{"compound": "Rh7B3", "space_group": "P6_3mc", "method": "r2SCAN, for its lowest face", "surface energy [J/m2]": 2.12, "WF [eV]": 5.18}
{"compound": "Hf5N2", "space_group": "C2/c", "method": "r2SCAN+rVV10", "computed E_g [eV]": 0.00}
{"compound": "InSiSb", "space_group": "P-3m1", "method": "r2SCAN+rVV10", "ρ [g/cm3]": 4.99, "decomposition energy (negative if stable) [meV atom⁻¹]": 233, "cohesive energy [eV/atom]": 3.32, "density of states at the Fermi level [per eV per atom]": 0.09}
{"compound": "BaCuGa", "space_group": "P213", "method": "r2SCAN meta-GGA", "rigidity modulus [GPa]": 20, "E-modulus [GPa]": 52}
{"compound": "Mg16Cr7N24S", "space_group": "Pm", "method": "HSE06 hybrid DFT", "computed E_g [eV]": 1.35}
{"compound": "GaYBa2Te5(061) slab", "space_group": "Cmc2_1", "method": "r2SCAN+rVV10", "remark": "perhaps lowered by a distortion", "surface energy [J/m2]": 0.59}
{"compound": "Hf5Ge3", "space_group": "P63/mcm", "method": "DFT (PBEsol)", "computed E_g [eV]": 0.00, "expt.": "band gap 0 eV (metallic, no gap)"}
{"compound": "K2ZnSiTe4", "space_group": "I-42m", "method": "r2SCAN+rVV10", "formation energy [eV/atom]": -0.73}
{"compound": "ScW7S16", "space_group": "P-6m2", "method": "HSE06+D3", "remark": "the magnetic order is undecided", "largest site-resolved magnetic moment [μ_B]": 0.34, "μ_0M_s [T]": 0.00}
{"compound": "YbSn", "space_group": "P4/mmm", "method": "the Hubbard-I limit (on PBEsol, with multiplets scaled to measurement)", "valence of the f ion in the Hubbard-I limit": 2}
{"compound": "Ti8CN3", "space_group": "Cmmm", "method": "r2SCAN meta-GGA", "rigidity modulus [GPa]": 131, "E-modulus [GPa]": 325}
{"compound": "Tb2Cs3Br9(10-14) slab", "space_group": "R-3c", "method": "r2SCAN+rVV10", "surface energy [J/m2]": 0.21}
{"compound": "Ag24TaSb7S32", "space_group": "Cm", "system": "(100) surface", "method": "r2SCAN meta-GGA", "surface energy [J/m2]": 0.18}
{"compound": "Hf4N3", "space_group": "R3m", "system": "(10-11) surface", "method": "the study of adsorption in HSE06+D4 (starting from r2SCAN's structures)", "H adsorption energy (HSE06+D4) [eV]": -1.62}
{"compound": "Pt3Ag2", "space_group": "R-3m", "system": "interstitial N", "method": "BEEF-vdW", "binding energy for single-N insertion [eV]": -1.77, "volume change on inserting one N atom [Å^3]": 12.7, "difference in total cell magnetic moment (with minus without one interstitial N atom) [μ_B]": 0.00}
{"compound": "VUC2", "space_group": "Pnma", "method": "r2SCAN meta-GGA", "mean atomic volume [Å³ per atom]": 11.9}